DFT results

| Compound | Symmetry | Case | Method | Remark | Result | measured |
|---|---|---|---|---|---|---|
| CsBe2(BO3)F2 | R32, #155 | electrons as charge carriers | HSE06 + SOC | - | highest power factor over relaxation time (300 K) 3.0 ×10¹⁰ W/(m K² s); highest power factor over relaxation time (600 K) 8.2 ×10¹⁰ W/(m K² s); highest power factor over relaxation time (900 K) 15 ×10¹⁰ W/(m K² s) | - |
| B | P42/nnm | - | DFT-r2SCAN | has imaginary modes; without LO-TO splitting | highest zone-center phonon 1015 cm⁻¹ | B (R-3m): highest zone-centre phonon 1185 cm⁻¹ (single crystal, Raman) |